Simulation summary

compound & symmetry & theory & remark & result & experimental value \\
\hline
LaBi3Ge3Se9S3 & R3c & r²SCAN & - & BTE-calculated LTC along the a axis at 300 K using r2SCAN 0.39 W m-1 K-1; b-axis lattice thermal conductivity at 300 K from the Boltzmann transport equation with r2SCAN 0.39 W m-1 K-1; lattice contribution to the c-axis thermal conductivity at 300 K from Boltzmann transport theory at the r2SCAN level 0.40 W m-1 K-1; mean free path above which phonons carry half of the heat at 300 K (Boltzmann transport, r²SCAN) 28.2 nm; directionally averaged lattice thermal conductivity κ$_{l}$ at 300 K for a monoisotopic composition (Peierls–Boltzmann equation, r2SCAN) 0.40 W m-1 K-1; four-phonon scattering fraction for heat-carrying modes at 300 K from the Boltzmann transport equation with r2SCAN 12.2 % & - \\
NbSnBaRbO$_{6}$ & P4/nmm & r²SCAN & - & BTE-calculated LTC along the a axis at 300 K using r2SCAN 10.67 W m-1 K-1; b-axis lattice thermal conductivity at 300 K from the Boltzmann transport equation with r2SCAN 10.67 W m-1 K-1; lattice contribution to the c-axis thermal conductivity at 300 K from Boltzmann transport theory at the r2SCAN level 8.94 W m-1 K-1; mean free path above which phonons carry half of the heat at 300 K (Boltzmann transport, r²SCAN) 41.0 nm; directionally averaged lattice thermal conductivity κ$_{l}$ at 300 K for a monoisotopic composition (Peierls–Boltzmann equation, r2SCAN) 10.24 W m-1 K-1; four-phonon scattering fraction for heat-carrying modes at 300 K from the Boltzmann transport equation with r2SCAN 4.0 % & - \\
Sc$_{2}$MgO$_{4}$ & Fd$\bar{3}$m & r²SCAN & - & BTE-calculated LTC along the a axis at 300 K using r2SCAN 23.13 W m-1 K-1; b-axis lattice thermal conductivity at 300 K from the Boltzmann transport equation with r2SCAN 23.13 W m-1 K-1; lattice contribution to the c-axis thermal conductivity at 300 K from Boltzmann transport theory at the r2SCAN level 23.13 W m-1 K-1; mean free path above which phonons carry half of the heat at 300 K (Boltzmann transport, r²SCAN) 113.8 nm; directionally averaged lattice thermal conductivity κ$_{l}$ at 300 K for a monoisotopic composition (Peierls–Boltzmann equation, r2SCAN) 23.30 W m-1 K-1; four-phonon scattering fraction for heat-carrying modes at 300 K from the Boltzmann transport equation with r2SCAN 3.3 % & - \\
SnCs$_{5}$As$_{2}$P & Pnma & r2SCAN+rVV10 & - & BTE-calculated LTC along the a axis at 300 K using r2SCAN 0.28 W m-1 K-1; b-axis lattice thermal conductivity at 300 K from the Boltzmann transport equation with r2SCAN 0.31 W m-1 K-1; lattice contribution to the c-axis thermal conductivity at 300 K from Boltzmann transport theory at the r2SCAN level 0.24 W m-1 K-1; mean free path above which phonons carry half of the heat at 300 K (Boltzmann transport, r²SCAN) 7.2 nm; directionally averaged lattice thermal conductivity κ$_{l}$ at 300 K for a monoisotopic composition (Peierls–Boltzmann equation, r2SCAN) 0.28 W m-1 K-1; four-phonon scattering fraction for heat-carrying modes at 300 K from the Boltzmann transport equation with r2SCAN 18.6 % & - \\
RaGeAs$_{2}$ & P2$_{1}$/c & r2SCAN+rVV10 & - & BTE-calculated LTC along the a axis at 300 K using r2SCAN 1.33 W m-1 K-1; b-axis lattice thermal conductivity at 300 K from the Boltzmann transport equation with r2SCAN 1.65 W m-1 K-1; lattice contribution to the c-axis thermal conductivity at 300 K from Boltzmann transport theory at the r2SCAN level 1.72 W m-1 K-1; mean free path above which phonons carry half of the heat at 300 K (Boltzmann transport, r²SCAN) 33.7 nm; directionally averaged lattice thermal conductivity κ$_{l}$ at 300 K for a monoisotopic composition (Peierls–Boltzmann equation, r2SCAN) 1.52 W m-1 K-1; four-phonon scattering fraction for heat-carrying modes at 300 K from the Boltzmann transport equation with r2SCAN 6.1 % & - \\
InO & I4/mmm & r²SCAN & - & BTE-calculated LTC along the a axis at 300 K using r2SCAN 25.16 W m-1 K-1; b-axis lattice thermal conductivity at 300 K from the Boltzmann transport equation with r2SCAN 25.16 W m-1 K-1; lattice contribution to the c-axis thermal conductivity at 300 K from Boltzmann transport theory at the r2SCAN level 20.37 W m-1 K-1; mean free path above which phonons carry half of the heat at 300 K (Boltzmann transport, r²SCAN) 122.0 nm; directionally averaged lattice thermal conductivity κ$_{l}$ at 300 K for a monoisotopic composition (Peierls–Boltzmann equation, r2SCAN) 23.59 W m-1 K-1; r2SCAN four-phonon scattering fraction for heat-carrying modes at 300 K 6 % & - \\
Lu$_{3}$GdO$_{6}$ & Ibca & r²SCAN & without scattering by spins & BTE-calculated LTC along the a axis at 300 K using r2SCAN 11.58 W m-1 K-1; b-axis lattice thermal conductivity at 300 K from the Boltzmann transport equation with r2SCAN 11.39 W m-1 K-1; lattice contribution to the c-axis thermal conductivity at 300 K from Boltzmann transport theory at the r2SCAN level 12.16 W m-1 K-1; directionally averaged lattice thermal conductivity κ$_{l}$ at 300 K for a monoisotopic composition (Peierls–Boltzmann equation, r2SCAN) 11.73 W m-1 K-1; r2SCAN Boltzmann-transport lattice thermal conductivity κ$_{l}$ along the best-conducting direction at 300 K 12.16 W m-1 K-1 & - \\
ordered Mg$_{0.75}$Zn$_{0.25}$O & Pm$\bar{3}$m & r²SCAN & - & BTE-calculated LTC along the a axis at 300 K using r2SCAN 23.15 W m-1 K-1; b-axis lattice thermal conductivity at 300 K from the Boltzmann transport equation with r2SCAN 23.15 W m-1 K-1; lattice contribution to the c-axis thermal conductivity at 300 K from Boltzmann transport theory at the r2SCAN level 23.15 W m-1 K-1; mean free path above which phonons carry half of the heat at 300 K (Boltzmann transport, r²SCAN) 147.7 nm; directionally averaged lattice thermal conductivity κ$_{l}$ at 300 K for a monoisotopic composition (Peierls–Boltzmann equation, r2SCAN) 24.03 W m-1 K-1; four-phonon scattering fraction for heat-carrying modes at 300 K from the Boltzmann transport equation with r2SCAN 8.0 % & - \\
Pb$_{2}$GeTa$_{4}$O$_{13}$ & P2$_{1}$ & r²SCAN & - & BTE-calculated LTC along the a axis at 300 K using r2SCAN 1.55 W m-1 K-1; b-axis lattice thermal conductivity at 300 K from the Boltzmann transport equation with r2SCAN 1.36 W m-1 K-1; lattice contribution to the c-axis thermal conductivity at 300 K from Boltzmann transport theory at the r2SCAN level 1.55 W m-1 K-1; mean free path above which phonons carry half of the heat at 300 K (Boltzmann transport, r²SCAN) 3.4 nm; directionally averaged lattice thermal conductivity κ$_{l}$ at 300 K for a monoisotopic composition (Peierls–Boltzmann equation, r2SCAN) 1.49 W m-1 K-1; four-phonon scattering fraction for heat-carrying modes at 300 K from the Boltzmann transport equation with r2SCAN 10.8 % & - \\
Sn$_{2}$CaO$_{5}$ & Cmcm & r²SCAN & - & BTE-calculated LTC along the a axis at 300 K using r2SCAN 5.27 W m-1 K-1; b-axis lattice thermal conductivity at 300 K from the Boltzmann transport equation with r2SCAN 4.29 W m-1 K-1; lattice contribution to the c-axis thermal conductivity at 300 K from Boltzmann transport theory at the r2SCAN level 4.44 W m-1 K-1; mean free path above which phonons carry half of the heat at 300 K (Boltzmann transport, r²SCAN) 16.0 nm; directionally averaged lattice thermal conductivity κ$_{l}$ at 300 K for a monoisotopic composition (Peierls–Boltzmann equation, r2SCAN) 4.70 W m-1 K-1; four-phonon scattering fraction for heat-carrying modes at 300 K from the Boltzmann transport equation with r2SCAN 20.9 % & - \\
chalcopyrite SnZnP$_{2}$ & - & r²SCAN & - & BTE-calculated LTC along the a axis at 300 K using r2SCAN 37.85 W m-1 K-1; b-axis lattice thermal conductivity at 300 K from the Boltzmann transport equation with r2SCAN 37.85 W m-1 K-1; lattice contribution to the c-axis thermal conductivity at 300 K from Boltzmann transport theory at the r2SCAN level 38.68 W m-1 K-1; mean free path above which phonons carry half of the heat at 300 K (Boltzmann transport, r²SCAN) 404.9 nm; directionally averaged lattice thermal conductivity κ$_{l}$ at 300 K for a monoisotopic composition (Peierls–Boltzmann equation, r2SCAN) 43.50 W m-1 K-1; four-phonon scattering fraction for heat-carrying modes at 300 K from the Boltzmann transport equation with r2SCAN 15.0 % & thermal conductivity = 4.2 W/(m K) (polycrystal, 300 K, flash thermal diffusivity) \\
Pr$_{2}$OCl$_{3}$ & C2/m & r2SCAN+rVV10 & - & BTE-calculated LTC along the a axis at 300 K using r2SCAN 2.36 W m-1 K-1; b-axis lattice thermal conductivity at 300 K from the Boltzmann transport equation with r2SCAN 6.13 W m-1 K-1; lattice contribution to the c-axis thermal conductivity at 300 K from Boltzmann transport theory at the r2SCAN level 2.22 W m-1 K-1; mean free path above which phonons carry half of the heat at 300 K (Boltzmann transport, r²SCAN) 35.4 nm; directionally averaged lattice thermal conductivity κ$_{l}$ at 300 K for a monoisotopic composition (Peierls–Boltzmann equation, r2SCAN) 3.79 W m-1 K-1; four-phonon scattering fraction for heat-carrying modes at 300 K from the Boltzmann transport equation with r2SCAN 5.0 % & - \\
Sc$_{3}$Cu$_{2}$AgSe$_{6}$ & C2/m & r²SCAN & - & BTE-calculated LTC along the a axis at 300 K using r2SCAN 0.98 W m-1 K-1; b-axis lattice thermal conductivity at 300 K from the Boltzmann transport equation with r2SCAN 1.08 W m-1 K-1; lattice contribution to the c-axis thermal conductivity at 300 K from Boltzmann transport theory at the r2SCAN level 0.72 W m-1 K-1; mean free path above which phonons carry half of the heat at 300 K (Boltzmann transport, r²SCAN) 6.1 nm; directionally averaged lattice thermal conductivity κ$_{l}$ at 300 K for a monoisotopic composition (Peierls–Boltzmann equation, r2SCAN) 0.93 W m-1 K-1; four-phonon scattering fraction for heat-carrying modes at 300 K from the Boltzmann transport equation with r2SCAN 19.0 % & - \\
BaLa4Si3O13 & P-3 & r²SCAN & - & BTE-calculated LTC along the a axis at 300 K using r2SCAN 1.61 W m-1 K-1; b-axis lattice thermal conductivity at 300 K from the Boltzmann transport equation with r2SCAN 1.61 W m-1 K-1; lattice contribution to the c-axis thermal conductivity at 300 K from Boltzmann transport theory at the r2SCAN level 1.79 W m-1 K-1; mean free path above which phonons carry half of the heat at 300 K (Boltzmann transport, r²SCAN) 31.6 nm; directionally averaged lattice thermal conductivity κ$_{l}$ at 300 K for a monoisotopic composition (Peierls–Boltzmann equation, r2SCAN) 1.68 W m-1 K-1; four-phonon scattering fraction for heat-carrying modes at 300 K from the Boltzmann transport equation with r2SCAN 12.5 % & - \\
Bi$_{2}$SeS$_{2}$ & R$\bar{3}$m & r2SCAN+rVV10 & - & BTE-calculated LTC along the a axis at 300 K using r2SCAN 3.12 W m-1 K-1; b-axis lattice thermal conductivity at 300 K from the Boltzmann transport equation with r2SCAN 3.12 W m-1 K-1; lattice contribution to the c-axis thermal conductivity at 300 K from Boltzmann transport theory at the r2SCAN level 0.94 W m-1 K-1; mean free path above which phonons carry half of the heat at 300 K (Boltzmann transport, r²SCAN) 31.7 nm; directionally averaged lattice thermal conductivity κ$_{l}$ at 300 K for a monoisotopic composition (Peierls–Boltzmann equation, r2SCAN) 2.40 W m-1 K-1; four-phonon scattering fraction for heat-carrying modes at 300 K from the Boltzmann transport equation with r2SCAN 9.0 % & Bi2SeS2 (Pnma): thermal conductivity = 0.72 W/(m K) (polycrystal, 98% dense, 295 K, less the electrons' part, laser flash), thermal conductivity = 0.87 W/(m K) (polycrystal, 99% dense, 295 K, less the electrons' part, laser flash) \\
BiLaO$_{4}$ & C2/c & r²SCAN & - & BTE-calculated LTC along the a axis at 300 K using r2SCAN 5.39 W m-1 K-1; b-axis lattice thermal conductivity at 300 K from the Boltzmann transport equation with r2SCAN 3.71 W m-1 K-1; lattice contribution to the c-axis thermal conductivity at 300 K from Boltzmann transport theory at the r2SCAN level 4.76 W m-1 K-1; mean free path above which phonons carry half of the heat at 300 K (Boltzmann transport, r²SCAN) 28.5 nm; directionally averaged lattice thermal conductivity κ$_{l}$ at 300 K for a monoisotopic composition (Peierls–Boltzmann equation, r2SCAN) 4.36 W m-1 K-1; four-phonon scattering fraction for heat-carrying modes at 300 K from the Boltzmann transport equation with r2SCAN 5.0 % & - \\